According to PBEsol+SOC, a (100) slab of tetragonal MnMgSi (space group P4/nmm) (3.8 Å film) has a mean density of states in a window of roughly ±0.2 eV centred on E$_{F}$ of 0.785 states/eV per atom, a largest single-site spin moment (m$_{max}$) of 2.734 μ_B and a largest magnitude of the atomic orbital moment μ$_{L}$ of 0.021 μ_B. At the HSE12s level, a (101) slab of tetragonal Au$_{4}$PtY$_{5}$ (space group P4/mmm) (6.9 Å film) shows a computed VBM–CBM gap of 0.00 eV. According to MACE-MPA-0 (machine-learned potential), a neutral H vacancy in elpasolite AlLiK$_{2}$H$_{6}$ (40-atom cell, from the pure elements) has an E$_{form}$ of 1.02 eV. According to rVV10, a neutral Ge-on-Se antisite defect (next to 2 Ge and 1 Sn) in monoclinic ordered Sn$_{0.5}$Ge$_{0.5}$Se (space group P2$_{1}$/c) (32-atom cell) has a computed width of the largest electronic gap close to E$_{F}$ of 0.248 eV and a computed energy separation between the highest filled and lowest empty states of 0.149 eV. At the HSE06 level, a neutral Pt vacancy (5-fold site) in tetragonal Pt$_{3}$ZrCa$_{2}$Ge$_{4}$ (space group P$\bar{4}$m2) (30-atom cell) shows a mean density of states in a window of roughly ±0.4 eV centred on E$_{F}$ of 0.354 states/eV per atom. According to r2SCAN, a neutral Ag self-interstitial in cubic AgScCs$_{2}$F$_{6}$ (space group Fm$\bar{3}$m) (40-atom cell) has a computed width of the largest electronic gap close to E$_{F}$ of 3.175 eV and a computed energy separation between the highest filled and lowest empty states of 0.103 eV. According to N12, Sc4C2SSe (space group P-6m2) has a mean density of states in a window of roughly ±0.4 eV centred on E$_{F}$ of 0.120 states/eV per atom. According to M06-SX, orthorhombic GaCr$_{2}$Ti$_{2}$S$_{8}$ (space group Imm2) has a largest single-site spin moment (m$_{max}$) of 3.154 μ_B. At the PBEsol level, the (010) surface of Mn3Ga2Al (space group Cmmm) (11.4 Å film) shows a net magnetic moment μ of 1.25 μB/atom. According to PBEsol, the (100) surface of TlAsSe3 (space group P21) (19.1 Å film) has an EA of 3.89 eV. According to HSE06, the (110) surface of InGaSb2 (space group I-42d) (11.2 Å film) has an ionization potential (IP) of 4.86 eV. At the r2SCAN level, a (100) slab of tetragonal TlFe$_{2}$Se$_{2}$ (space group I4/mmm) (7.2 Å film) shows a mean density of states in a window of roughly ±0.2 eV centred on E$_{F}$ of 0.310 states/eV per atom, a spin polarisation in the vicinity of the Fermi level of -52.04 % and a largest single-site spin moment (m$_{max}$) of 3.181 μ_B. At the LDA level, orthorhombic Ga$_{5}$AuTi$_{6}$ (space group Immm) shows a mean density of states in a window of roughly ±0.4 eV centred on E$_{F}$ of 0.863 states/eV per atom. According to LDA, monoclinic Al$_{5}$CuRh$_{6}$ (space group C2/m) has a mean density of states in a window of roughly ±0.4 eV centred on E$_{F}$ of 0.282 states/eV per atom. According to HISS+SOC, rhombohedral SnPb$_{3}$S$_{3}$Se (space group R3m) (remark: doubtful: the gap is so narrow that the bands may be inverted) has a directionally averaged hole effective mass (harmonic mean) of 0.069 mₑ. According to rVV10, a freestanding sheet of triclinic AgTa$_{2}$F$_{12}$ (space group P$\bar{1}$) (2 layers) has a cleavage energy E$_{cl}$ of 0.25 J/m2. According to r2SCAN, a (11$\bar{2}$0) slab of trigonal VMnKF$_{6}$ (space group P312) (8.2 Å film) has a largest single-site spin moment (m$_{max}$) of 4.414 μ_B. According to r²SCAN+D3(BJ), Zr substituting for Hf in HfPdSi (space group Pnma) (1 in 16) has a substitution energy of -0.20 eV. According to PBEsol, triclinic Pb$_{2}$Mg$_{2}$Se$_{3}$Te (space group P1) (remark: doubtful: it relaxed to a cell whose proportions differ from the given one's by over 8%) has a polycrystalline shear wave velocity of 1.789 km s⁻¹ and a Debye temperature from elastic constants of 199.7 K. At the PBEsol level, substitutional Ge on the Fe site in tetragonal NiPt$_{2}$Fe (space group P4/mmm) (1 in 8) shows a substitution energy of -0.54 eV. At the HISS level, Hf4NbC5 (space group C2/m) shows a mean density of states in a window of roughly ±0.4 eV centred on E$_{F}$ of 0.142 states/eV per atom. At the PBEsol level, monoclinic Pt$_{7}$Nb (space group C2/m) shows a mean density of states in a window of roughly ±0.4 eV centred on E$_{F}$ of 0.816 states/eV per atom. According to r²SCAN+rVV10, monoclinic ordered W$_{0.4}$Mo$_{0.6}$S$_{2}$ (space group Cm) has an E$_{f}$ of -1.04 eV per atom. At the WC level, the (0001) surface of FeCu2Al4 (space group R-3m) (13.2 Å film) shows a computed VBM–CBM gap of 0.00 eV. At the optB88-vdW level, triclinic copper tungstate (remark: not the ground state) shows a largest single-site spin moment (m$_{max}$) of 0.002 μ_B. Experiment gives it an ordered moment of 0.67 μB (triclinic cuproscheelite, for Cu). According to PBEsol, the (100) surface of LaYSbO2 (space group I4mm) (7.8 Å film) (remark: doubtful) has a work function φ of 3.17 eV. According to PBEsol, a neutral P vacancy (site 1 of 2) in monoclinic ordered AlP$_{0.6}$As$_{0.4}$ (space group C2) (30-atom cell, from the pure elements) has an E$_{form}$ of 4.17 eV. At the r2SCAN level, a neutral Ag-on-In antisite in Ag9In2Ga (space group P4/mmm) (24-atom cell, from the pure elements) shows an E$_{form}$ of 0.05 eV. According to GW (G0W0@r²SCAN), substitutional S on the Se site in zinc-blende magnesium selenide (space group F$\bar{4}$3m) (1 in 27) has a computed width of the largest electronic gap close to E$_{F}$ of 4.220 eV and a computed energy separation between the highest filled and lowest empty states of 4.220 eV. In experiments on undoped MgSe (zincblende, F-43m), the band gap is 4.0 eV. At the r2SCAN level, a neutral H interstitial in SnGe14Si (space group R3m) (48-atom cell) shows a largest host-atom relaxation distance of 0.532 Å. At the HSE03 level, the (100) surface of KCaAs (space group P4/nmm) (12.7 Å film) shows an ionization potential (IP) of 3.71 eV. According to r²SCAN+D3(BJ), substitutional Ga on the Sn site in orthorhombic SnRb$_{2}$As$_{2}$ (space group Ibam) (10% Ga) (remark: doubtful: the moment doesn't fit the electron count, so bands are partly filled on this k-mesh) has a computed width of the largest electronic gap close to E$_{F}$ of 1.124 eV and a computed energy separation between the highest filled and lowest empty states of 0.023 eV.